DFT results

forsterite (Mg2SiO4) (space group Pnma), no spin by r²SCAN+U -> volume 10.3 Å³ per atom [measured: Mg2SiO4 (Pnma): volume = 10.37 Å³/atom (295 K, diffraction)]
Yb2CH2 (space group P-3m1, no. 164) by GGA-PBEsol -> energy to lift an f electron into the empty bands, in the Hubbard-I limit 5.2 eV